NiIr3 (Pm-3m, No. 221) / GGA-PBE / density of states within about 0.4 eV of the Fermi level 1.428 states/eV per atom / spin polarisation near the Fermi level -4.05 % / shear modulus (Hill average) 152.6 GPa / Young's modulus (Hill average) 391.6 GPa / highest zone-centre vibration of the computed cell 198.2 cm⁻¹ / largest spin moment on one atom 0.657 μB
Mo2SSeTe2 (P3m1), Sb substituting for Mo (next to 6 Te), 1 in 8 / r2SCAN+rVV10 / lattice constant c 14.09 Å / mean distance from the doped site to its 6 nearest neighbours 2.921 Å / change in volume per atom 4.434 %
Zr2TaC2N (I4/mmm), (001) surface, 20.5 Å film / GGA-PBEsol / work function 3.00 eV
PtGa (P213) / GGA-PBE / energy of formation -0.63 eV/atom; vs experiment: formation enthalpy -114.6 kJ/mol (298 K, direct synthesis calorimetry)
silicon(110) (Ia-3, No. 206), 4.7 Å film, hydrogen-capped / r²SCAN / electron affinity 2.84 eV
Lu3Pt2NiBi3(010) (Imm2, No. 44), 20.6 Å film / GGA-PBE (remark: doubtful: it includes the strain energy of another functional's geometry) / surface energy 1.00 J/m2
Cd3SSeTe (Imm2), (100) surface, 6.6 Å film / GGA-PBE / electron affinity 4.17 eV
Pd4Ni2Sn2Ge (Pm, No. 6) / optB88-vdW / density of states within about 0.4 eV of the Fermi level 0.416 states/eV per atom